Computed values

Crystal & Symmetry & System & Method & Remark & Result & experimental value \\
\hline
Cs3LaLu2S6 & Cm & - & PBEsol & doubtful & CBM effective mass 0.54 m_e & - \\
YAsTe & P4/nmm & - & HSE06 & - & average volume per atom 24.9 A^3/atom & - \\
α-GeS & - & +0.8% [001] uniaxial strain & rVV10 & - & lowest ω_opt(Γ) (< 0 if imaginary) 41.78 cm-1 & - \\
KCuF2 & R-3m & - & r²SCAN & - & average volume per atom 20.3 A^3/atom & - \\
Y3LuCo4 & Cm & - & r2SCAN+SOC & - & theoretical band gap 0.00 eV & - \\
LiBaBi & P-6m2 & - & PET-MAD-S 1.6 (machine-learned potential) & - & formation enthalpy -0.99 eV per atom & - \\
MgGeAs2 & I-42d & - & HSEsol & - & theoretical band gap 1.44 eV & - \\
Al2NP & P3m1 & - & PET-OMAD-S (machine-learned potential) & - & bulk modulus K 116 GPa & - \\
YZrIr2Al & I-4m2 & +2.4% uniaxial strain along [001] & r2SCAN+SOC & doubtful & elastic strain energy 4.840 meV/atom & - \\
NaLi3Sr2Te4 & Cm & - & r²SCAN & - & direction-averaged hole mass m_h (harmonic mean) 0.501 m_e & - \\
Rb4AuI3 & Cmmm & - & HSE06 & - & theoretical band gap 3.82 eV & - \\
PbSnSeS & Pmm2 & under biaxial strain of +2% in the (100) plane & PBEsol & - & average volume per atom 26.8 A^3/atom & - \\
Ti10CdIn & C2/m & - & HSE06 & - & average volume per atom 17.7 A^3/atom & - \\
ordered Cd0.25Zn0.75O & P-4m2 & - & MACE-MPA-0+D3(BJ) (machine-learned potential) & - & formation enthalpy -1.45 eV per atom & - \\
In3GaN2SbAs & Cm & - & HSE06 & - & formation enthalpy 0.04 eV per atom & - \\
MgCd3Te4 & P3m1 & - & SCAN & doubtful: it includes the strain energy of another functional's geometry & formation enthalpy -0.61 eV per atom & - \\
Ti2Sn2O7 & C2/m & - & PBEsol & - & Sn-site bond length averaged over the 4 nearest neighbours 2.070 Å & - \\
rhombohedral KNbO3 & R3m & +3% uniaxial strain along [11-20] & BLYP & - & average volume per atom 14.2 A^3/atom & unstrained KNbO3 (P4mm): volume = 12.98 Å³/atom (diffraction) \\
CeCo2P2 & I4/mmm & - & LDA & - & total magnetic moment per atom 0.24 μB per atom & - \\
Pb2CdS3 & Cmcm & - & TASK & - & CBM effective mass 0.41 m_e & - \\
LaCaNi4In2 & P-6m2 & - & r²SCAN & - & ρ 6.711 g/cm^3; mean nearest-neighbour distance 2.607 Å; unit-cell parameter a 4.403 Å; unit-cell parameter c 9.481 Å; Ca-site bond length averaged over the 14 nearest neighbours 3.263 Å & - \\
TiLiB & Cmcm & - & BEEF-vdW & doubtful: it relaxed to a cell whose proportions differ from the given one's by over 8% & density of states N(E) averaged over approximately E_F ± 0.2 eV 0.650 states/eV per atom & - \\
Ga2Te5 & Cmc21 & - & SCAN & - & theoretical band gap 0.87 eV & Ga2Te5 (I4/m): smallest direct gap = 1.36 eV (film, optical absorption corrected for scattering) \\
V2Al3Zn3 & C222 & - & r²SCAN & doubtful & Debye temperature derived from elastic moduli 495.3 K & - \\